Simulation summary

At the LDA level, Mn$_{2}$IrCo [C2/m] (remark: not the ground state) shows a density of states within about 0.2 eV of the Fermi level of 1.579 states/eV per atom, a mean Fermi velocity of 2.746 10⁵ m/s and a largest spin moment on one atom of 0.003 μB.
At the PBE+D3(BJ) level, MoVS$_{4}$ [P-6m2] (biaxially strained by +0.5% in the (0001) plane) shows a magnetic moment of 0.13 μB/atom.
According to rigid-ion Morse (force field), MgZnO$_{2}$ [P3m1] (biaxially strained by +2% in the (11-20) plane) has a lowest optical phonon at the zone centre (negative if imaginary) of 125.4 cm⁻¹.
According to PBE+D3(BJ), Al2B2N3Sb [Pmm2] has a density of states within about 0.2 eV of the Fermi level of 0.120 states/eV per atom.
According to PET-MAD-S 1.6 (machine-learned potential), InH2F [P4/mmm] (-1.5% biaxial strain in the (001) plane, other dimensions held) has an energy relative to the unstrained cell of 3.398 meV/atom and a mean in-plane stress, positive in tension of -2.528 GPa.
At the GGA-PBEsol level, MgHg5S3Se3 [P3m1] shows a volume of 26.7 Å³/atom.
According to LDA, BaSrRu$_{2}$O$_{6}$ [P4/mmm] has a density of states within about 0.2 eV of the Fermi level of 0.671 states/eV per atom, a spin polarisation near the Fermi level of 10.65 % and a largest spin moment on one atom of 1.007 μB.
At the PBE+D3 level, Al$_{8}$Se$_{5}$S$_{3}$ [P3m1] shows an electron effective mass of 0.57 m_e.
Measurements on PbSe (Fm-3m) find a bulk modulus of 50 GPa. According to PET-OMat-S (machine-learned potential), rock-salt lead selenide has a bulk modulus of 43 GPa.
According to GGA-PBE, ZnGeN2 [P21/c] (-1% uniaxial strain along [100]) has a longest distance from Zn to its first shell of neighbours of 2.107 Å and a mean transverse strain of 0.242 %.
At the GGA-PBE level, ZrTiSi$_{4}$ [Amm2] (+1% strain applied along the [010] axis) shows a lattice constant a of 3.618 Å, a lattice constant b of 3.660 Å, a lattice constant c of 14.19 Å, a density of 4.444 g/cm³, a mean distance to the nearest neighbour of 2.550 Å and a shortest distance from Ti to its first shell of neighbours of 2.629 Å.
According to TASK, Si$_{3}$H [P-3m1] has a calculated smallest direct gap of 2.131 eV.
At the RPBE level, scandium oxysulfide (Sc$_{2}$O$_{2}$S) [I4/mmm] shows a lowest optical phonon at the zone centre (negative if imaginary) of -102.5 cm⁻¹.
According to revPBE, CsNaF$_{2}$ [R-3m] (biaxially strained by +1.5% in the (0001) plane) (remark: doubtful) has a hole mass (harmonic mean over directions) of 3.247 m_e.
According to r²SCAN, Ta5MoN6 [P-6m2] has a density of states within about 0.4 eV of the Fermi level of 0.167 states/eV per atom.
In experiments on unstrained ZnS (10-layer polytype, P63mc), the volume is 19.76 Å³/atom (diffraction). According to Stillinger-Weber (force field), 10H-zinc sulphide [P6$_{3}$mc] (+4.5% strain applied along the [0001] axis) has a volume of 20.1 Å³/atom.
At the r²SCAN level, GeSi$_{5}$ [Pmma] ([010] axis strained by -2.4%, remaining dimensions unchanged) shows a mean distance to the nearest neighbour of 2.340 Å, a shortest distance from Si to its first shell of neighbours of 2.332 Å and a longest distance from Si to its first shell of neighbours of 2.387 Å.
According to GGA-PBEsol, SnSi$_{2}$O$_{6}$ [C2] (biaxially strained by -1.5% in the (001) plane) has a calculated smallest direct gap of 3.503 eV.
According to GGA-PBE, rutile tungsten dioxide has a density of states within about 0.2 eV of the Fermi level of 0.265 states/eV per atom, a shear modulus (Hill average) of 153.3 GPa, a Young's modulus (Hill average) of 391.2 GPa, an elastic constant C11 of 432.1 GPa, an elastic constant C12 of 317.8 GPa and an elastic constant C13 of 154.7 GPa.
At the GGA-PBEsol level, Ti$_{2}$TaNi$_{2}$PdGe$_{3}$ [Amm2] (biaxially strained by -1.5% in the (001) plane) shows a volume of 14.0 Å³/atom.
At the HSE level, aluminum tantalate (AlTaO$_{4}$) [Pbcn] shows a calculated smallest direct gap of 5.036 eV.
According to PW91, WMoAl10 [P312] (at 8 GPa) has a density of states within about 0.4 eV of the Fermi level of 0.171 states/eV per atom.
According to MACE-MPA-0 (machine-learned potential), Ti$_{2}$Hf$_{3}$Nb$_{2}$C$_{7}$ [Imm2] (biaxially strained by -0.75% in the (001) plane) has a volume of 11.5 Å³/atom.
At the PBE0@PBE level, Li$_{5}$HfP$_{3}$ [C2/c] ((001) in-plane biaxial strain of -2.4%, no out-of-plane cell relaxation) shows a calculated band gap of 2.32 eV.